DFT results

According to r2SCANh, ordered SrMg0.5Zn0.5C2N4 in Pban has a static dielectric constant of 10.1.
At the r2SCAN+rVV10 level, CsNaY2In(O2)F9 in Amm2 shows a density of 4.45 g/cm³, an energy above competing phases of 137 meV/atom and a cohesive energy of 5.03 eV/atom.
At the r2SCAN+rVV10 level, wurtzite HgS shows a bulk modulus of 62 GPa. Measurements on HgS (cinnabar, P3121) find a bulk modulus of 19.4 GPa (powder, compressibility data).
At the r2SCAN+rVV10 level, BaCa4Se5 in R-3m shows a formation energy of -2.32 eV per atom.
According to r²SCAN, SrCaAgInAs2H2 in Pmna has a formation energy of -0.66 eV per atom.
At the HSE06 level, CdAsP in I212121 shows a computed least direct gap of 1.78 eV.
According to r2SCAN+U, LiCo4GaO8 in F-43m has a shear modulus of 97 GPa and a Young's modulus of 252 GPa.
According to Boltzmann equation in r2SCAN, Cs2ZnAlAs2I in I-4m2 (temperature: 300) has a mean lattice thermal conductivity at 300 K by the Boltzmann equation in r2SCAN of 1.50 W/(m K), a lattice thermal conductivity in its worst direction at 300 K by the Boltzmann equation in r2SCAN of 0.67 W/(m K), a ratio of the best direction's lattice thermal conductivity to the worst's at 300 K by the Boltzmann equation in r2SCAN of 2.88, a mean width of the phonons, as a share of their frequency, in r2SCAN at 300 K of 2.2 % and a share of the lattice thermal conductivity that is tunnelling between modes at 300 K by the Boltzmann equation in r2SCAN of 6.22 %.